Calculated properties

rhombohedral MgSiN₂ (R3m), (0001) in-plane biaxial strain of +3%
functional: GW (G0W0 from PBEsol)
calculated minimum vertical band gap: 2.607 eV
experiment: MgSiN2 (Pna21): smallest direct gap = 6.35 eV (film, optical transmittance)